PBE0@PBE run on orthorhombic Cs2Pt3S2Se2 (space group #42) finished: theoretical band gap = 3.1 eV
r2SCAN+SOC run on HfSe, slab cut parallel to the (11-20) plane, ~9 Å thick finished: theoretical band gap = 0.0 eV
DFT-PBEsol run on Pd2GeSi (space group P21/m), (010) surface, 7.0 Å film finished: theoretical band gap = 0.0 eV
DFT-PBEsol run on rhombohedral NaSnS2 (11-20) (space group #166), slab thickness = 3.8 Å finished: theoretical band gap = 0.0 eV
DFT-PBE run on B1 RbF (0 0 1), slab thickness = 5.7 Å finished: theoretical band gap = 4.7 eV [lab value: bulk RbF (rocksalt, Fm-3m): band gap = 10.5 eV (80 K, direct, Γ15(3/2)-Γ1 interband threshold, optical absorption)]
PBE0@PBE run on scheelite HfGeO4 finished: theoretical band gap = 6.7 eV
DFT-PBEsol run on cubic RuGe (1 1 0) (space group #221), slab thickness = 4.2 Å finished: theoretical band gap = 0.0 eV [lab value: bulk RuGe (B20 cubic, P213): band gap = 0.15 eV (ceramic, electrical resistivity)]
hybrid DFT (HSE06) run on monoclinic OsRuAs4 (1 1 0) (space group #10), slab thickness = 8.0 Å finished: theoretical band gap = 0.0 eV